When bulk Zn (P63/mmc) is measured, the band gap is 0 eV (a metal, no gap). Within PBEsol, the (10-10) surface of hcp Zn [P63/mmc] (9.2 Å thick film) is found to have a calculated band gap of 0.0 eV.

Within HSE06@PBE, Ga2SeS [P-6m2] is found to have a calculated band gap of 1.8 eV.

Measurements on bulk SnO2 (rutile, P42/mnm) find a band gap of 3.8 eV (powder, UV-vis-NIR diffuse reflectance). The (0001) surface of SnO2 [P3221] (10.6 Å film) was studied in PBE, where its calculated band gap equals 1.8 eV.

As measured, bulk LaZn (B2, Pm-3m) has a band gap of 0 eV (a metal, no gap). Within PW91, the (110) surface of CsCl-type LaZn [Pm-3m] (13.3 Å film) is found to have a calculated band gap of 0.0 eV.

A 2D form of Bi2Se3 was studied in PBEsol, where its calculated band gap equals 0.8 eV.

CdBiGaS4 [C2] was studied in PBEsol, where its calculated band gap equals 1.3 eV.

Within LDA, the (11-20) surface of GaAlN2 [P3m1] (6.3 Å thick film) is found to have a calculated band gap of 2.3 eV.

The (11-20) surface of SnGe4SeTe4 [R3m] (4.2 Å film) was studied in HSE03, where its calculated band gap equals 1.2 eV.

Within HSE06@PBE, SnGe2S2O4 [P1] is found to have a calculated band gap of 2.9 eV.

Within HSE06@PBE, CdZn4Te3Se2 [Cm] is found to have a calculated band gap of 1.0 eV.

In the lab, InP (F-43m) shows a band gap of 1.35 eV (sphalerite, at Γ). zinc-blende InP was studied in WC, where its calculated band gap equals 0.6 eV.

Within PBE, ZnCdF4 [Cmmm] is found to have a calculated band gap of 3.0 eV.

Within LDA (VWN), Th3ScAs4 [Pm-3m] is found to have a calculated band gap of 0.0 eV.

Within HSE06@PBE, the (001) surface of NaBiSe2 [Fd-3m] (12.1 Å thick film) is found to have a calculated band gap of 2.1 eV.

Within GLLB-SC, the (10-11) surface of Li6TeO6 [R-3] (10.0 Å thick film) is found to have a calculated band gap of 5.3 eV.

Within HSEsol, Rb2Au2IBr5 [P1] is found to have a calculated band gap of 0.7 eV.